{"compound": "CrBr2", "space_group": "P-3m1", "method": "PBE+D3(BJ)", "V/N [Å³ per atom]": 24.7}
{"compound": "Pb2TiNbO6", "space_group": "P4/mmm", "system": "-4.5% strain applied along the [110] axis", "method": "PW91", "V/N [Å³ per atom]": 13.0}
{"compound": "SnSi11", "space_group": "R3", "method": "DFT-r2SCAN", "V/N [Å³ per atom]": 21.2}
{"compound": "LiAu2Sb2", "space_group": "I4/mmm", "method": "DFT (LDA)", "V/N [Å³ per atom]": 23.7}
{"compound": "AlB5N6", "space_group": "Cm", "system": "at 16 GPa", "method": "PET-OMAD-S (machine-learned potential)", "V/N [Å³ per atom]": 6.3}
{"compound": "Ba2RuFeO6", "space_group": "P-3m1", "method": "PBE+U", "V/N [Å³ per atom]": 13.7}
{"compound": "ScN", "space_group": "Fm-3m", "method": "DFT-PBEsol", "V/N [Å³ per atom]": 11.2, "lab value": "volume 10.94 Å³/atom (diffraction)"}
{"compound": "In2NAs", "space_group": "R3m", "system": "-1.5% equibiaxial strain in (11-20)", "method": "PET-MAD-S 1.6 (machine-learned potential)", "V/N [Å³ per atom]": 21.1}